chalcopyrite CuAlTe<sub>2</sub> / DD-RSH-CAM with spin-orbit coupling / calculated band gap 2.33 eV [expt.: band gap 2.06 eV]
Hg3 Nd4 [R-3] / DFT-r2SCAN (remark: 4f levels left out) / calculated band gap 0.00 eV
melilite-type Sr<sub>2</sub>ZnGe<sub>2</sub>OS<sub>6</sub> / DFT-HSE06 / calculated band gap 3.61 eV [expt.: band gap 3.73 eV (optical)]
Ag1 Cd1 Cu1 Se4 Si1 [I-4] / DFT-HSE06 / calculated band gap 1.38 eV
Ba2 Bi2 O5 [P2<sub>1</sub>/c] / DFT-HSE06 / calculated band gap 2.93 eV
Be1 Te1 [F-43m] / DD-RSH-CAM with spin-orbit coupling / calculated band gap 2.66 eV [expt.: band gap 2.8 eV (zinc blende, 300 K, indirect, optical reflection)]
Ho6 O12 W1 [R-3] / r2SCAN+rVV10 (remark: 4f levels left out) / calculated band gap 3.38 eV
Ge1 In2 Te1 [I-42d] / r2SCANh / calculated band gap 0.60 eV
cerussite (PbCO<sub>3</sub>) / HSE06+D3 / calculated band gap 4.69 eV [expt.: band gap 4.4 eV]
Al22 Mg7 O40 [Cm] / DFT-HSE06 / calculated band gap 5.60 eV
Sb4 Se3 [R-3m] / r2SCAN+rVV10 / calculated band gap 0.00 eV
Br1 Cl1 Tl1 [Fmm2] / HSEsol / calculated band gap 2.98 eV